DFT-HSE06 run on NaCl-type ZnS finished: volume per atom = 16.4 Å^3/atom [lab value: ZnS (4-layer polytype, P63mc): volume = 19.81 Å³/atom (diffraction)]
PET-OMAD-S+D3(BJ) (machine-learned potential) run on monoclinic Ga2Se2S [Cm, No. 8], (100) in-plane biaxial strain of -4.5% finished: lowest zone-center optical phonon frequency (negative if imaginary) = 42.23 cm-1
DFT-HSE06 run on hexagonal KAgF2 [P63/mmc, No. 194] finished: calculated bandgap = 3.57 eV
r²SCAN+rVV10 run on hexagonal GeSb4Te7, uniaxially strained by +2.4% along [1-100], zero transverse strain finished: lowest zone-center optical phonon frequency (negative if imaginary) = -38.79 cm-1